Simulation summary

When Bi4GeTe7 in P-3m1 is calculated with revPBE+D3, the heat of formation is -0.2 eV atom⁻¹. In experiments on it, the formation enthalpy is -191 kJ/mol (quantitative DTA).